First-principles data

crystal  space group  system  method  remark  result  observed
cubic Co₃Si  No. 221  -  HSE06  -  V/N 11.5 Å3/atom  -
CuAu-type InGaP₂  -  -  OFR2  -  ΔH_f -0.36 eV atom⁻¹  -
orthorhombic TaTiB₄  No. 47  1 + 1 superlattice  r²SCAN  -  crystal density 8.545 g/cm³; mean distance to the closest neighbouring atom 1.967 Å; a 3.062 Å; b-axis length 3.254 Å; cell length c 5.305 Å; mean bond length at the Ti site for 12-fold coordination 2.394 Å  -
tetragonal CsRbGeBr₄  No. 107  -  r²SCAN+D3(BJ)-ATM  -  effective mass of electrons 0.19 m_0  -
Cd5S2Se2Te  R3m  -  r²SCAN50  -  theoretical minimum vertical band gap 3.001 eV  -
monoclinic Rb₂SBr₄I₂  No. 12  -  r²SCAN  -  lowest optical phonon frequency at Γ (imaginary shown as negative) 12.16 cm⁻¹; relative permittivity ε_r (electronic contribution, averaged over directions) 5.164; n_∞ (orientational average) 2.272  -
hexagonal BaPtTe  No. 194  -  PBEsol  -  G_H 27.85 GPa; isotropic Young's modulus in the Voigt–Reuss–Hill (VRH) scheme 73.06 GPa; single-crystal elastic constant C11 128.3 GPa; single-crystal elastic constant C12 75.95 GPa; single-crystal elastic constant C13 36.22 GPa; single-crystal elastic constant C33 72.96 GPa  -
cubic Mg₄TeSe₃  No. 221  -  PBEsol  -  V/N 21.7 Å3/atom  -
CsZnInCl6  P312  -  PBEsol  -  static ε_r 7.2  -
trigonal SnCdTe₂  No. 156  -  r²SCAN+rVV10  -  lowest optical phonon frequency at Γ (imaginary shown as negative) 16.35 cm⁻¹  -
orthorhombic Sr₄AlGa₃O₁₀  No. 42  on the lattice of Ca4AlGa3O10  r²SCAN+rVV10  -  theoretical VBM–CBM gap 3.42 eV  -
Na2Mg2SbAs  P4/nmm  2 + 2 superlattice  PBEsol  doubtful  static ε_r 19.1  -
TiNiCuSi2  I-4m2  -  PBEsol  -  ΔH_f -0.55 eV atom⁻¹  -
EuGe2-type barium silicide  -  +0.75% biaxial strain in the (0001) plane  PET-OMAD-S (machine-learned potential)  -  V/N 24.8 Å3/atom  unstrained BaSi2 (P-3m1): volume = 25.20 Å³/atom (diffraction)
YRhPdIn  F-43m  -  PBEsol+DMFT  -  largest long-lived d-shell local moment in the paramagnetic state 0.091 μ_B; maximum short-time (τ = 0) d-shell moment 1.174 μ_B; mass enhancement factor 1.067  -
orthorhombic PtPd₂  No. 63  -  rev-vdW-DF2  -  DOS within ~0.2 eV of E_F 1.963 states/eV per atom  -
rhombohedral RbSrCaO₆I  No. 146  at 2.5 GPa  HLE16  -  relative permittivity ε_r (electronic contribution, averaged over directions) 2.797; n_∞ (orientational average) 1.673; n_e − n_o 0.031  -
Ga3AlAsSb3  P3m1  -  PET-OMAD-S (machine-learned potential)  -  bulk modulus 52 GPa  -
monoclinic InGaAl₄P₂Sb₄  No. 8  -  DD-PBE0  -  theoretical VBM–CBM gap 1.18 eV  -
wurtzite cadmium(II) telluride  -  +3% shear strain between [11-20] and [1-100]  r²SCAN  -  lowest optical phonon frequency at Γ (imaginary shown as negative) 27.96 cm⁻¹  -
Zr6IrPd  I4/mmm  on the lattice of Ti6IrPd  HSE12s  -  theoretical VBM–CBM gap 0.00 eV  -
LaFBr2  P63/mmc  -  PBEsol+D3  -  lowest optical phonon frequency at Γ (imaginary shown as negative) 30.47 cm⁻¹  -
GaAl3N3As  Cm  -  r²SCAN  without LO-TO splitting  ω_max(Γ) 650 cm⁻¹  -
Ca3SnF2  Cmcm  -  r²SCAN+D3(BJ)  doubtful  harmonic average of the effective mass of holes over crystal directions 0.572 m_0  -